orthorhombic ordered TiSe0.5S0.5 (Imm2), (100) in-plane biaxial strain of -0.75% / r2SCAN+SOC / average band velocity magnitude at E_F: 2.401 10⁵ m/s
orthorhombic IrRu3 (Pmm2), (001) in-plane biaxial strain of +3% / DFT-PBEsol (remark: doubtful) / average band velocity magnitude at E_F: 5.073 10⁵ m/s
orthorhombic CuCo3 (Cmmm) / DFT-PBEsol (remark: doubtful) / average band velocity magnitude at E_F: 2.720 10⁵ m/s
RuIr (P-6m2) / DFT-PBEsol / average band velocity magnitude at E_F: 5.298 10⁵ m/s / polarization-averaged intraband plasma energy: 8.143 eV / Drude ħω_p (ab-plane component): 8.184 eV / intraband plasma frequency ω_p (E ∥ c): 8.060 eV / direction-averaged ρλ: 4.982 10⁻¹⁶ Ω m² / bulk resistivity × MFP, basal plane: 5.114 10⁻¹⁶ Ω m²
trigonal ZnCoO2 (P3m1), (0001) in-plane biaxial strain of +0.75% / DFT-PBE (remark: not the ground state) / average band velocity magnitude at E_F: 1.030 10⁵ m/s / maximum atom-resolved spin moment: 2.390 μB / strain energy per atom: 0.514 meV/atom / mean in-plane stress σ_∥ (positive = tensile): 1.460 GPa
hexagonal ZrN (P63/mmc), (0001) in-plane biaxial strain of -3% / optB88-vdW (remark: doubtful) / average band velocity magnitude at E_F: 4.822 10⁵ m/s
YSn3 (Fm-3m), on the lattice of YCd3 / DFT (r2SCAN) (remark: doubtful) / average band velocity magnitude at E_F: 6.602 10⁵ m/s
rock salt SnP (Fm-3m) / BLYP (remark: doubtful) / average band velocity magnitude at E_F: 13.53 10⁵ m/s
orthorhombic GaCa (Cmcm), keeping the CaSi lattice / DFT-PBE (remark: doubtful) / average band velocity magnitude at E_F: 3.938 10⁵ m/s
orthorhombic ZnZr3 (Pmm2) / DFT-PBEsol (remark: doubtful) / average band velocity magnitude at E_F: 2.342 10⁵ m/s
cubic Ag (Fm-3m) / DFT-PBE / average band velocity magnitude at E_F: 13.93 10⁵ m/s / G_VRH: 27.41 GPa / modulus of elasticity (Hill average): 74.72 GPa / C11: 110.5 GPa / C12: 80.92 GPa / C44: 41.40 GPa; vs observed: shear modulus = 30 GPa (fcc), Young's modulus = 75.8 GPa (fcc, average), C11 = 124 GPa (single crystal, 300 K), C12 = 94 GPa (fcc, single crystal), C44 = 46.1 GPa (A1, single crystal, 298 K, adiabatic)
CeO (Fm-3m), -1.5% biaxial strain in the (111) plane / DFT-PBEsol / average band velocity magnitude at E_F: 1.971 10⁵ m/s / strain energy per atom: 5.605 meV/atom / mean in-plane stress σ_∥ (positive = tensile): -3.678 GPa
hcp Na / DFT-PBE (remark: doubtful) / average band velocity magnitude at E_F: 10.66 10⁵ m/s
cubic In3Lu (Pm-3m) / DFT (LDA) (remark: doubtful) / average band velocity magnitude at E_F: 7.187 10⁵ m/s
simple cubic Bi / DFT (LDA) (remark: doubtful) / average band velocity magnitude at E_F: 17.54 10⁵ m/s
orthorhombic YbSi (Cmcm), uniaxial strain ∥ [100]: +1.6%, transverse dimensions constant / r2SCAN+D3(BJ) (remark: doubtful) / average band velocity magnitude at E_F: 3.693 10⁵ m/s